According to DFT (PBEsol), orthorhombic HfZr₃O₈ (No. 38) has an electron effective mass of 0.79 m_e.
According to DFT-LDA, Ba3HfO5 (I4/mcm) has a c33 of 138.4 GPa and a c44 of 41.74 GPa.
According to PBE+SOC, cubic CuCd (No. 227) has a D(E) averaged from about 0.2 eV below to about 0.2 eV above EF of 0.260 states/eV per atom and a mean carrier speed at the Fermi energy of 13.55 10⁵ m/s.
At the SevenNet-l3i5 (machine-learned potential) level, rocksalt LaAs (biaxial ε∥ = +3%, (001) plane) shows a softest optical mode frequency at q = 0 (negative if unstable) of 62.14 1/cm.
At the DFT (PBE) level, monoclinic HfZr₂TiSi₄ (No. 6) (biaxial ε∥ = +0.8%, (100) plane) shows a D(E) averaged from about 0.2 eV below to about 0.2 eV above EF of 0.265 states/eV per atom.
At the rev-vdW-DF2 level, tetragonal PbCuO₂ (No. 129) (biaxial ε∥ = +1.6%, (001) plane) shows a V/N of 16.2 Å³/atom.
According to DFT (PBE), orthorhombic ZrAl₂ (No. 70) has a formation enthalpy of -0.23 eV/atom. Experimentally, ZrAl2 (C14 Laves, MgZn2 type (hP12), P63/mmc) has a formation enthalpy of -168.9 kJ/mol (298 K, solution calorimetry in liquid Al).
According to DFT (PBEsol), orthorhombic BaSrTi₂O₆ (No. 38) (-4.5% [001] uniaxial strain, lateral dimensions fixed) (remark: without LO-TO splitting) has a top zone-centre optical mode of 733 1/cm.
According to RPBE, orthorhombic ZrHfMo₂Si₄ (No. 25) has a D(E) averaged from about 0.2 eV below to about 0.2 eV above EF of 0.547 states/eV per atom.
At the GFN1-xTB (tight binding) level, tetragonal CGeSi₁₄ (No. 115) shows a bulk modulus K of 93 GPa.
According to r2SCAN meta-GGA, orthorhombic TaTiO₄ (No. 47) has a V/N of 11.3 Å³/atom.
According to DFT-LDA, cubic SnGeO₄ (No. 216) has a formation enthalpy of -1.51 eV/atom.
At the PBE0@PBE level, trigonal Tl₂BiAsSnS₆ (No. 143) shows a calculated Eg of 1.95 eV.
According to HSE06 hybrid DFT, NaLiCr2F8 (Immm) (+2.4% biaxial strain in the (100) plane) (remark: doubtful: it includes the strain energy of another functional's geometry) has an E_strained − E_unstrained of 2.692 meV per atom.
At the r2SCAN meta-GGA level, Si3GeC2 (Cc) (-1.2% biaxial strain in the (001) plane) shows a distance from Si to its farthest first-shell neighbor of 1.998 Å and a perpendicular strain ε⊥ along the (001) normal of 0.287 %.
According to MACE-MPA-0 (machine-learned potential), orthorhombic TiNbO₄ (No. 29) (biaxial ε∥ = -2.4%, (100) plane) has an E_strained − E_unstrained of 8.819 meV per atom and a mean in-plane stress (negative in compression) of -4.977 GPa.